First-principles data

Compound, Symmetry, System, Theory, Remark, Result, experimental value
RuAgCu2, -, "(11-20) film, about 8 Å thick, with Pt for the outermost Ag", DFT (PBEsol), -, "near-Fermi-level density of states (DOS, window half-width ≈ 0.2 eV) 0.828 states/eV per atom", -
tetragonal ordered TaW0.5Mo0.5(110) slab, "P4mm, no. 99", 9.0 Å thick, DFT (LDA), -, "near-Fermi-level density of states (DOS, window half-width ≈ 0.2 eV) 0.936 states/eV per atom", -
orthorhombic CaMg5Cu2(010) slab, "Immm, no. 71", 4.1 Å thick, DFT (r2SCAN), doubtful, "near-Fermi-level density of states (DOS, window half-width ≈ 0.2 eV) 0.766 states/eV per atom", -
monoclinic V2GeO6(100) slab, "C2/m, no. 12", 20.6 Å thick, hybrid DFT (HSE06), -, "near-Fermi-level density of states (DOS, window half-width ≈ 0.2 eV) 0.136 states/eV per atom; spin polarization ratio near the Fermi energy 100 %; maximum local spin moment 1.009 μ_B", -
orthorhombic La3FeC3(001) slab, "Cmcm, no. 63", 8.2 Å thick, hybrid DFT (HSE06), -, "near-Fermi-level density of states (DOS, window half-width ≈ 0.2 eV) 0.290 states/eV per atom; spin polarization ratio near the Fermi energy -0.59 %; maximum local spin moment 1.924 μ_B", -
cubic NbFeIrAl(110) slab, "F-43m, no. 216", 6.4 Å thick, optPBE-vdW, doubtful, "near-Fermi-level density of states (DOS, window half-width ≈ 0.2 eV) 0.759 states/eV per atom; spin polarization ratio near the Fermi energy -14.52 %; maximum local spin moment 2.019 μ_B", -
Mg2Rh, I4/mmm, "(110) surface, 8.9 Å film", DFT (r2SCAN), doubtful, "near-Fermi-level density of states (DOS, window half-width ≈ 0.2 eV) 0.445 states/eV per atom", -
Ti4C2GeSn, P-6m2, "(11-20) surface, 6.2 Å film", DFT (PBEsol), -, "near-Fermi-level density of states (DOS, window half-width ≈ 0.2 eV) 0.792 states/eV per atom", -
rhombohedral NdTlS2, "R-3m, no. 166", -, PBEsol+SOC, -, "near-Fermi-level density of states (DOS, window half-width ≈ 0.2 eV) 1.450 states/eV per atom; maximum local spin moment 2.867 μ_B; max. abs. orbital moment on a single atom 1.954 μ_B", -
cubic Y2Ni6B(111) slab, "Fm-3m, no. 225", 13.4 Å thick, r2SCAN+rVV10, "doubtful: the average over energy may be far from the value at the Fermi level itself, and can even change the other way", "near-Fermi-level density of states (DOS, window half-width ≈ 0.2 eV) 0.482 states/eV per atom", -
hexagonal GdPtP(11-20) slab, "P-6m2, no. 187", 6.2 Å thick, DFT (PBEsol), -, "near-Fermi-level density of states (DOS, window half-width ≈ 0.2 eV) 0.429 states/eV per atom; spin polarization ratio near the Fermi energy -0.06 %; maximum local spin moment 6.942 μ_B", -
Heusler MnRu2Ga, "Fm-3m, no. 225", -, DFT (PBEsol), not the ground state, "near-Fermi-level density of states (DOS, window half-width ≈ 0.2 eV) 0.335 states/eV per atom; mean carrier speed at the Fermi energy 3.479 10⁵ m/s; spin polarization ratio near the Fermi energy 62.80 %; maximum local spin moment 2.501 μ_B", -
Rh4NiZn, -, "(100)-oriented film, roughly 13 angstroms thick, using the ordered phase's crystallographic axes, outermost nickel atoms replaced by cobalt", DFT (PBEsol), -, "near-Fermi-level density of states (DOS, window half-width ≈ 0.2 eV) 1.557 states/eV per atom; spin polarization ratio near the Fermi energy -0.11 %; maximum local spin moment 1.694 μ_B", -
MnGe, P6/mmm, -, r2SCAN+rVV10, -, "near-Fermi-level density of states (DOS, window half-width ≈ 0.2 eV) 0.312 states/eV per atom; spin polarization ratio near the Fermi energy -27.36 %; maximum local spin moment 2.473 μ_B", "MnGe (P213): ordered moment = 1.81 μB (for Mn, in a model of a helix of constant moment, at 1.8 K, by neutron diffraction, on a powder)"
cubic CaMgYZn, "F-43m, no. 216", -, MS1, -, "near-Fermi-level density of states (DOS, window half-width ≈ 0.2 eV) 0.650 states/eV per atom; mean carrier speed at the Fermi energy 4.875 10⁵ m/s", -
MgLaRu, P-62m, "(10-10) surface, 18.8 Å film", MGGAC, -, "near-Fermi-level density of states (DOS, window half-width ≈ 0.2 eV) 0.449 states/eV per atom", -
tetragonal PtAl4Ge, "P4/mmm, no. 123", -, DFT (r2SCAN), -, "near-Fermi-level density of states (DOS, window half-width ≈ 0.2 eV) 0.202 states/eV per atom", -
HfCu2In, -, "(110)-oriented film, approximately 9 Å thick", HISS, -, "near-Fermi-level density of states (DOS, window half-width ≈ 0.2 eV) 0.290 states/eV per atom", -
HfZr2CN2, I4/mmm, "(110) surface, 4.6 Å film", DFT (r2SCAN), -, "near-Fermi-level density of states (DOS, window half-width ≈ 0.2 eV) 0.442 states/eV per atom", -
rhombohedral Hf2TiTe6, "R-3, no. 148", -, DFT (LDA), -, "near-Fermi-level density of states (DOS, window half-width ≈ 0.2 eV) 0.453 states/eV per atom", -
monoclinic Y2Pt2In3(110) slab, "C2/m, no. 12", 11.9 Å thick, DFT (PBEsol), -, "near-Fermi-level density of states (DOS, window half-width ≈ 0.2 eV) 0.684 states/eV per atom", -
monoclinic Ir2Co2NiAl5, "P2/m, no. 10", -, HISS, -, "near-Fermi-level density of states (DOS, window half-width ≈ 0.2 eV) 0.175 states/eV per atom", -
rhombohedral Au2Cu3InSn6(11-20) slab, "R-3, no. 148", 11.2 Å thick, DFT (PBEsol), -, "near-Fermi-level density of states (DOS, window half-width ≈ 0.2 eV) 0.350 states/eV per atom", -
MgVCo2, P4/mmm, "(110) surface, 6.1 Å film", DFT (r2SCAN), doubtful, "near-Fermi-level density of states (DOS, window half-width ≈ 0.2 eV) 0.795 states/eV per atom; spin polarization ratio near the Fermi energy -41.37 %; maximum local spin moment 1.474 μ_B", -
tetragonal MgY2Se3(110) slab, "I4/mmm, no. 139", 11.2 Å thick, DFT (LDA), -, "near-Fermi-level density of states (DOS, window half-width ≈ 0.2 eV) 0.439 states/eV per atom", -
monoclinic Ni7In3(100) slab, "C2/m, no. 12", 13.0 Å thick, DFT (r2SCAN), -, "near-Fermi-level density of states (DOS, window half-width ≈ 0.2 eV) 1.038 states/eV per atom", -
orthorhombic BaCu2Si, "Pmmn, no. 59", -, DFT (r2SCAN), -, "near-Fermi-level density of states (DOS, window half-width ≈ 0.2 eV) 0.337 states/eV per atom", -
hexagonal La3Rh2AgIn3(10-10) slab, "P-62m, no. 189", 13.1 Å thick, r2SCAN+rVV10, -, "near-Fermi-level density of states (DOS, window half-width ≈ 0.2 eV) 0.606 states/eV per atom", -
RhCo2Pt, -, "(100) film, about 7 Å thick", hybrid DFT (HSE06), -, "near-Fermi-level density of states (DOS, window half-width ≈ 0.2 eV) 0.341 states/eV per atom; spin polarization ratio near the Fermi energy -9.74 %; maximum local spin moment 2.457 μ_B", -
tetragonal WRuNi2(100) slab, "I-4m2, no. 119", 3.7 Å thick, DFT (r2SCAN), -, "near-Fermi-level density of states (DOS, window half-width ≈ 0.2 eV) 1.222 states/eV per atom", -
Ti2TaSi6, C222, "(001) surface, 19.6 Å film", r2SCAN+SOC, -, "near-Fermi-level density of states (DOS, window half-width ≈ 0.2 eV) 0.394 states/eV per atom", -
monoclinic HfSbS4, "C2/m, no. 12", "nanosheet, 1 ML", r2SCAN+D3(BJ), -, "near-Fermi-level density of states (DOS, window half-width ≈ 0.2 eV) 0.309 states/eV per atom", -